Simulation summary

[DFT-r2SCAN] Cu2GeSeTe2 in Cmc21: density of electronic states g(E) within roughly 0.4 eV on either side of the Fermi level = 0.232 states/eV per atom
[vdW-DF-cx] Hf2N in Pnnm: V/N = 15.2 Å³/atom
[DFT-r2SCAN] Ga2NP in P3m1: V/N = 15.6 Å³/atom
[DFT-HSE06] AlIn3PAsSb2 in Cm: mixing energy relative to In4PAsSb2 and Al4PAsSb2 in the Cm structure = 28.22 meV atom⁻¹
[HSE12s] 1T-titanium disulfide in P-3m1, +2% uniaxial deformation along [11-20], cell otherwise fixed: computed energy gap = 0.75 eV [expt.: unstrained TiS2 (C6 (CdI2 type), P-3m1): optical gap 0.7 eV (298 K, near-stoichiometric, slightly Ti-rich)]
[DFT-r2SCAN] RbLiCdSeS in C2221: conduction-band effective mass = 0.24 m0
[DFT-r2SCAN] RbNaMgO2 in C2/c, biaxial ε_∥ = +3%, (001) plane: E_strain = 8.552 meV atom⁻¹, average of the two in-plane principal stresses (tension taken as positive) = 2.755 GPa
[r2SCAN+rVV10+SOC] LuInS2 in R3m: computed energy gap = 0.89 eV
[SevenNet-0 (machine-learned potential)] Cd5SeTe4 in R-3m: minimum optical phonon frequency ω_min at the Γ point (imaginary modes negative) = -34.23 cm⁻¹
[DFT-PBEsol] kyawthuite (SbBiO4): minimum optical phonon frequency ω_min at the Γ point (imaginary modes negative) = 76.52 cm⁻¹
[DFT-HSE06] SrRuIrS6 in P312 (remark: without LO-TO splitting): highest-frequency Γ mode without LO–TO splitting = 385 cm⁻¹
[GW (G₀W₀@r2SCAN)] In2Ga4PAs5 in Pmm2, -1.2% uniaxial strain parallel to [001]: computed minimum direct band gap = 1.148 eV
[r2SCAN+rVV10] OsGaIn in I4mm: V/N = 16.2 Å³/atom
[MACE-MPA-0 (machine-learned potential)] cubic barium disilicide: V/N = 25.3 Å³/atom [expt.: BaSi2 (P-3m1): volume 25.20 Å³/atom (diffraction)]
[MS2] TiTaC2 in P4mm (remark: doubtful: it includes the strain energy of another functional's geometry): formation energy = -0.80 eV/atom
[DFT-PBEsol] MgCd4Te5 in R3m, +1.5% uniaxial strain parallel to [1-100]: V/N = 34.2 Å³/atom
[DFT-r2SCAN] Cu8Co in I4/mmm (remark: without LO-TO splitting): highest-frequency Γ mode without LO–TO splitting = 241 cm⁻¹
[WC] Ti3Co2Cu in P-3m1: net magnetic moment μ = 0.16 μ_B/atom
[PET-OMAD-S (machine-learned potential)] ZrRu2Ge in P4/mmm: bulk modulus = 209 GPa
[DFT-r2SCAN] YBC in P-6m2: ρ = 5.809 g cm⁻³, mean distance to the closest neighbouring atom = 2.052 Å, mean nearest-neighbour (NN) distance of boron for a coordination number of 3 = 1.744 Å, mean nearest-neighbour (NN) distance of carbon for a coordination number of 3 = 1.744 Å
[HISS] Hg2SeTe in R3m, on the lattice of Cd2SeTe: computed energy gap = 0.00 eV
[DFT-r2SCAN] Mg2Cd2S3Se in R3m: minimum optical phonon frequency ω_min at the Γ point (imaginary modes negative) = 32.18 cm⁻¹
[optB88-vdW] Co4AlIn2Ge in Pmmm, biaxial ε_∥ = +3%, (001) plane: computed energy gap = 0.00 eV
[TASK] ScGeNO2 in Imma: computed minimum direct band gap = 2.284 eV